According to r2SCAN+rVV10, Ca6 N1 P3 (R-3) has a bulk modulus of elasticity of 40.2 GPa.
According to r2SCAN, Ca10 O25 V6 (P-3) has a bulk modulus of elasticity of 40.8 GPa.
At the r2SCAN level, HfZrAu4 (P4/mmm) shows a bulk modulus of elasticity of 161 GPa.
According to r2SCAN, Ca2 La1 N4 Ta1 (Pmn21) has a bulk modulus of elasticity of 83.3 GPa.
At the r2SCAN level, B2 O5 Sn2 (P1) shows a bulk modulus of elasticity of 47.5 GPa.
According to r2SCAN, ScHf2Ni9 (P4/mmm) has a bulk modulus of elasticity of 185 GPa.
According to r2SCAN, orthorhombic lanthanum gallate (Pnma) has a bulk modulus of elasticity of 178 GPa. Measurements on it find a bulk modulus of 172 GPa (isothermal equation of state from diffraction to 2.2 GPa).
At the r2SCAN level, Al3 Ge2 Hf3 Ir1 (P-62m) shows a bulk modulus of elasticity of 141 GPa.
According to r2SCAN, Mg5 Ni1 Pd4 (P4/mmm) has a bulk modulus of elasticity of 103 GPa.
At the r2SCAN+rVV10 level, bismuth(III) oxide (Pbcn) shows a bulk modulus of elasticity of 38.2 GPa. Experimentally, Bi2O3 (alpha, monoclinic, P21/c) has a bulk modulus of 85.4 GPa (powder, 300 K, high-pressure synchrotron XRD).
At the r2SCAN level, Ba1 Mg1 S4 Si1 (P21/m) shows a bulk modulus of elasticity of 35.4 GPa.
According to r2SCAN, Ce2Pt9Al16 (Immm) has a bulk modulus of elasticity of 135 GPa.